Computed values

* M'-type O4TaY: PBEsol ΔEf -3.3 eV per atom; vs lab value: formation enthalpy -2067 kJ/mol (M' monoclinic, powder, 298 K, oxide melt solution calorimetry with literature oxide enthalpies)
* SeTe7V2W2 [Pm]: PET-MAD-S 1.6 (machine-learned potential) (remark: doubtful: it includes the strain energy of another functional's geometry) ΔEf -0.3 eV per atom
* Cu2In2S3Se [C2]: PET-MAD-S 1.6 (machine-learned potential) ΔEf -0.6 eV per atom
* CdCl2F2K2 [P4/mmm]: PET-MAD-S 1.6+D3(BJ) (machine-learned potential) ΔEf -2.4 eV per atom
* Nb2AlC MAX phase [P63/mmc]: LDA (remark: doubtful: it includes the strain energy of another functional's geometry) ΔEf -0.6 eV per atom
* ScGe2SbS5 [P3m1]: LDA ΔEf -0.8 eV per atom
* N5Ta3Zr2 [R-3m]: PBEsol (remark: doubtful: it includes the strain energy of another functional's geometry) ΔEf -1.4 eV per atom
* MoSi4W [P2]: PBEsol ΔEf -0.5 eV per atom
* In4SSe3 [P3m1]: LDA ΔEf -0.5 eV per atom
* Sc2SrSnO6 [R3]: LDA (remark: doubtful: it includes the strain energy of another functional's geometry) ΔEf -3.3 eV per atom
* Zn2PI [P-6m2]: r2SCAN+SOC (remark: doubtful: it includes the strain energy of another functional's geometry) ΔEf -0.2 eV per atom
* Ga2TeS [R-3m]: PBEsol ΔEf -0.3 eV per atom